Simulation summary

compound	space group	system	functional	volume [Å^3/atom]	lab value
CuScO2	P-6m2, no. 187	-	PBEsol	12	CuScO2 (P63/mmc): volume = 12.77 Å³/atom (100 K, diffraction)
CoNiSi4	P4/mmm, no. 123	-	SevenNet-0 (machine-learned potential)	13	-
TiSiO4	P2, no. 3	+3.6% isotropic strain within the (001) plane	rigid-ion Morse (force field)	17	-
Hf2Ti2C3N	R3m, no. 160	-1.6% strain applied along the [1-100] axis	PBE	11	-
AlInO2Se	P2/m, no. 10	P = 10 GPa	MACE-MPA-0 (machine-learned potential)	14	-
rosiaite-type SrSb2O6	-	+3% isotropic strain within the (0001) plane	PBE	16	unstrained SrSb2O6 (P-31m): volume = 14.35 Å³/atom (294 K, diffraction)
HfSnO4	R-3m, no. 166	-	MACE-MPA-0 (machine-learned potential)	11	-
YAlTaNbO8	P2	+1% uniaxial strain along [010]	SevenNet-0 (machine-learned potential)	12	-